DFT results

Formula & Symmetry & Case & Functional & Remark & Volume [Å³ per atom] & measured \\
\hline
ordered WS0.75Se1.25 & Cm & +3% uniaxial strain along [010] & GFN1-xTB (tight binding) & - & 18.5 & - \\
Mn2Co4GaGe & R-3m & - & MACE-MPA-0 (machine-learned potential) & - & 11.8 & - \\
V2CrTa3C6 & C2/m & - & PET-OMat-S (machine-learned potential) & - & 10.2 & - \\
InGa2Al3N6 & P31m & - & MACE-MPA-0 (machine-learned potential) & - & 11.8 & - \\
SiGe & Pm & +2% biaxial strain in the (001) plane & Tersoff (force field) & - & 21.9 & - \\
TaNbO5 & I4mm & at 4 GPa & PET-OMAD-S (machine-learned potential) & - & 18.3 & - \\
Ti2MoCu3 & P3m1 & at 15 GPa & EAM (force field) & - & 13.4 & - \\
ordered Zr0.5Ti0.5Mo0.5W0.5O4 & Pm & - & PBEsol & - & 11.4 & - \\
WTa3Se4Te4 & P3m1 & - & rVV10 & - & 25.2 & - \\
bixbyite In2O3 & Ia-3 & - & SevenNet-l3i5+D3(BJ) (machine-learned potential) & - & 13.4 & volume 12.94 Å³/atom (diffraction) \\
Sn2SbNbO6 & Pmm2 & - & SevenNet-0 (machine-learned potential) & - & 16.3 & - \\
BiAlO3 & R-3 & - & PBEsol & doubtful & 14.1 & - \\
Pb3HfTi2O9 & Cmmm & at 2 GPa & LDA & - & 12.3 & - \\
Cu2CdSnO4 & I4mm & at 5 GPa & r2SCAN+D3(BJ) & - & 11.7 & - \\
Pb3Hf2O7 & I4/mmm & - & MACE-MPA-0 (machine-learned potential) & - & 15.2 & - \\
TiPb2TaO6 & P4/mmm & at 12 GPa & PBE & - & 12.4 & - \\
In6P2NAs3 & P31m & - & GFN1-xTB (tight binding) & - & 25.2 & - \\
ZrSnS3Se & P3m1 & +0.75% biaxial strain in the (0001) plane & rev-vdW-DF2 & - & 23.9 & - \\
Ru4SnSi3 & R3 & - & r2SCAN+rVV10 & - & 14.1 & - \\
Ag6InPb & P4/mmm & - & LDA & - & 18.1 & - \\
Ba2TiSnO6 & Amm2 & - & SevenNet-l3i5+D3(BJ) (machine-learned potential) & - & 13.8 & - \\
ordered Ti0.75Zr0.25O2 & Pm & - & PET-OMAD-S (machine-learned potential) & - & 17.5 & - \\
cinnabar HgTe & P3_121 & at 2 GPa & LDA & - & 27.1 & HgTe (F-43m) at ambient pressure: volume 33.85 Å³/atom (diffraction) \\
rocksalt MgS & Fm-3m & - & PBEsol & - & 17.4 & volume 17.61 Å³/atom (diffraction) \\
VMoAs2 & P3m1 & - & r²SCAN & - & 15.6 & - \\
ordered In0.5Al0.5N & P3m1 & -0.8% biaxial strain in the (0001) plane & PBEsol & - & 12.8 & - \\
Cs2Pb2Cl3Br3 & P4mm & - & PBEsol & - & 38.3 & - \\
MnCoPdNi & Pmm2 & -3% biaxial strain in the (001) plane & MACE-MPA-0 (machine-learned potential) & - & 12.5 & - \\
ZrAs2 & Pnma & - & MACE-MPA-0 (machine-learned potential) & - & 19.1 & volume 18.87 Å³/atom (diffraction) \\
hexagonal Ge2Sb2Te5 & P-3m1 & +0.5% uniaxial strain along [1-100] & rev-vdW-DF2 & - & 30.2 & - \\
TiGeSiO6 & P2 & -1% uniaxial strain along [010] & PBEsol & - & 16.7 & - \\
CdMn3Te4 & R3m & +0.8% biaxial strain in the (0001) plane & SevenNet-0 (machine-learned potential) & - & 33.5 & - \\